Calculated properties

With r2SCAN+rVV10, we obtain for tetragonal lithium metaborate an atomic volume of 7.1 Å³/atom. Measurements on LiBO2 (P21/c) find a volume of 9.26 Å³/atom (diffraction). With r²SCAN, we obtain for Ba2SrFe2O6 (space group I4/mmm) an atomic volume of 14.8 Å³/atom. Calculations on Ba2CaZr2O7 (space group Cc) with r²SCAN yield an atomic volume of 15.3 Å³/atom. With r²SCAN, we obtain for MgSnAsP (space group Pna21) an atomic volume of 26.3 Å³/atom.